Simulation summary

Formula	Space group	System	Functional	Remark	Result	measured
Sr2ZrTiO6	P4/mmm	at 15 GPa	DFT-LDA	-	atomic volume 11.8 Å3/atom	-
InGa5Al2Se8	P3m1	+3% biaxial strain in the (0001) plane	PBE+D3(BJ)	-	(0001) out-of-plane strain -1.934 %	-
HfZr2TiS8	I-42m	-	MACE-MPA-0 (machine-learned potential)	without LO-TO splitting	highest optical phonon frequency at Γ 332 1/cm	-
rammelsbergite (nickel diarsenide)	Pnnm	[010] axis strained uniaxially by +2.4%	PET-OMat-S (machine-learned potential)	without LO-TO splitting	highest optical phonon frequency at Γ 274 1/cm	-
AlPN2	-	ultrathin sheet, +1.6% equibiaxial in-plane strain	PBE+D4	-	E_vac − E_CBM 4.34 eV	-
rhombohedral AgBiSe2	R-3m	+2.4% uniaxial strain along [11-20]	GGA-PBE	doubtful: so small a gap may close between the k-points	calculated energy gap 0.04 eV	unstrained AgBiSe2 (P-3m1): band gap = 0.6 eV (at an unstated temperature)
lead chloride	-	ultrathin sheet	GGA-PBE	-	avg. NN distance rNN 2.939 angstrom; vertical distance between the top and bottom atoms 2.982 angstrom; lattice parameter a 4.386 angstrom; average nearest-neighbor distance at the 3-coordinate Cl site 2.939 angstrom	-
FeCoNi2B4	Pm	-	SevenNet-l3i5 (machine-learned potential)	-	atomic volume 8.0 Å3/atom	-
wurtzite MgTe	P63mc	at 3 GPa	PBE+D3(BJ)	-	calculated Eg^dir 2.902 eV	MgTe (β, wurtzite, P63mc) at ambient pressure: band gap = 3.49 eV (direct)
BaSr2Hf3O9	P-3m1	-	MACE-MPA-0+D3(BJ) (machine-learned potential)	-	bulk modulus 168 GPa	-
NbCrN2	P4/mmm	[100] axis strained uniaxially by -1.5%	HSE	-	largest local magnetic moment (spin contribution) 2.964 μB	-
silica	C2221	biaxial ε∥ = -1%, (001) plane	non-SCC DFTB (tight binding)	-	strain energy Es 0.628 meV per atom; mean biaxial stress (tension positive) -0.720 GPa	-
Ca4ScFe	Pnma	-	GGA-PBE	-	lattice parameter a 7.253 angstrom; cell parameter along the b axis 16.21 angstrom; unit cell dimension c 6.504 angstrom	-
W3MoO12	Pmm2	[001] axis strained uniaxially by -3%	GGA-PBEsol	-	largest Mo–ligand distance in the first coordination shell 1.895 angstrom; average transverse strain 0.549 %	-
simple cubic antimony	-	-	rSCAN	doubtful: the k-mesh, or the interpolation on it, may be too coarse	atomic volume 29.7 Å3/atom	volume = 31.55 Å³/atom (diffraction)
Ni2In-type barium hydride	-	-	GGA-PBEsol	-	εs 21.3	-